Simulation summary

TiZr3Sb5 (P63/mcm, No. 193) by r2SCAN => calculated bandgap 0.00 eV
Be2Zn2CdS5 (P1, No. 1) by r2SCAN+rVV10 => calculated bandgap 3.32 eV
Zn2CdS3 (Cc, No. 9) by HSE06 => calculated bandgap 2.87 eV
CdMgYKSeS3 (R3m, No. 160) by HSE06 => calculated bandgap 2.89 eV
CuSr4O6 (C2/c, No. 15) by r2SCAN => calculated bandgap 0.33 eV
NiCu2SiTe4 (I-42m, No. 121) by HSE06 => calculated bandgap 0.00 eV
mercury(II) metavanadate (Ccce, No. 68) by HSE06 => calculated bandgap 2.43 eV
Sn2Rb4Te7 (C2, No. 5) by HSE06 => calculated bandgap 1.79 eV
Cu8Si (I4/mmm) by r2SCAN => calculated bandgap 0.00 eV
In2P2O7 (P21/c, No. 14) by HSE06 => calculated bandgap 4.76 eV
MoBi31As16S31Cl (Pm, No. 6) by HSE06 => calculated bandgap 0.43 eV
tin disulfide (P-3, No. 147) by HSE06 => calculated bandgap 2.39 eV [measured: SnS2 (2H polytype, hexagonal layered, P-3m1): band gap = 2.25 eV (single crystal, 300 K, FTIR optical absorption)]
Cd2Sr3As2Se2 (R-3m, No. 166) by HSE06 => calculated bandgap 1.38 eV
ordered Hg0.45Cd0.45Zn0.1Te0.2S0.8 (P2, No. 3) by HSE06 => calculated bandgap 1.07 eV
Tb2Ge2O7 (P1) by HSE06 (remark: 4f levels left out) => calculated bandgap 5.61 eV
hcp zinc by r2SCAN+rVV10 => calculated bandgap 0.00 eV [measured: band gap = 0 eV (a metal, no gap)]
Sn4HfMg4GeF30 (P-1, No. 2) by r2SCAN => calculated bandgap 3.82 eV
ZnCsAsO4 (P21/c, No. 14) by HSE06 => calculated bandgap 5.12 eV
ThPd2La4Te8 (I-4, No. 82) by HSE06 => calculated bandgap 1.52 eV
MgSiAs2 (Pna21) by HSE06 => calculated bandgap 2.08 eV [measured: MgSiAs2 (I-42d): optical gap = 1.83 eV (at an unstated temperature)]
TaSrO3 (Pnma, No. 62) by r2SCAN => calculated bandgap 0.00 eV
Ga2SiO3 (P4/n, No. 85) by r2SCAN => calculated bandgap 0.20 eV
TiSn3F12 (P-1) by HSE06 => calculated bandgap 4.12 eV
silver thioantimonite (P21/c, No. 14) by HSE06 => calculated bandgap 2.29 eV [measured: Ag3SbS3 (R3c): band gap = 1.9 eV (approximate)]
Cs2TeS2 (Cmc21) by HSE06 => calculated bandgap 2.10 eV
Ge2As2Te5 (P-3m1, No. 164) by HSE06 => calculated bandgap 0.44 eV
Ti2MnLaO6 (Pmc21, No. 26) by r2SCAN => calculated bandgap 0.00 eV
Au3SbS3 (R3c, No. 161) by HSE06 => calculated bandgap 2.01 eV
neodymium sulfide iodide (P4/nmm, No. 129) by r2SCAN+rVV10 (remark: 4f levels left out) => calculated bandgap 2.74 eV
ZnLa2O4 (P42/ncm, No. 138) by DD-r2SCANH with spin-orbit coupling => calculated bandgap 3.82 eV
CoKP2O7 (P21/c, No. 14) by r2SCAN+U => calculated bandgap 1.66 eV
LiCuSi2B12 (Pc) by HSE06 => calculated bandgap 2.23 eV